crystal & symmetry & case & method & remark & result & experiment \\
\hline
orthorhombic Ba₃ZnO₄ & Pnma, orthorhombic & (101) slab, on: cation & r2SCAN & with the H2O split & H₂O adsorption energy at a metal or metalloid cation site -2.33 eV & - \\
tetragonal Ti₄RuHg & P4/mmm, tetragonal & - & r2SCAN & the magnetic order is undecided & maximum atomic magnetic moment μ_max 0.28 Bohr magnetons; net magnetization 0.00 T; abs(P(E_F)) 0.00 %; E(lowest non-FM order) − E(FM) 0.0 meV per magnetic atom & - \\
orthorhombic CrOCl & Pmmn, orthorhombic & (001) slab & r²SCAN+U+rVV10 & - & valence band maximum below the vacuum level 6.78 eV & - \\
zircon ScVO₄ & - & - & derived from HSE06, and from the study of self-trapping (r²SCAN, with the carrier's self-interaction removed), with any spin-orbit correction & - & computed band gap (including any spin-orbit correction) minus the self-trapped electron level depth 3.13 eV & - \\
orthorhombic Ca₂SnO₄ & Pbam, orthorhombic & - & r²SCAN for the defects, against the other code's G0W0 band edges & - & p-type pinning energy E_pin(p) − E_VBM(G₀W₀) 1.85 eV; n-type dopability limit E_C − E_F (E_C from one-shot GW) 0.24 eV & - \\
MnGa2S4 & I-4 & - & r²SCAN+rVV10 & - & V/N 21.4 Å³/atom & MnGa2S4 (C2/c): volume = 20.77 Å³/atom (diffraction) \\
hexagonal Ti₂CSb & P6₃/mmc, hexagonal & - & r2SCAN & - & bulk elastic modulus 146 GPa & - \\
Sn2Nb2O7 & Cmc21 & - & HSE06 & - & computed minimum vertical gap between the valence and conduction bands 2.75 eV; computed E_gap with SO coupling 2.39 eV; volumetric mass density 5.72 g/cm3; energy above the convex hull of competing phases 87 meV atom⁻¹ & Sn2Nb2O7 (Fd-3m): band gap = 2.3 eV (powder, diffuse reflectance absorption edge) \\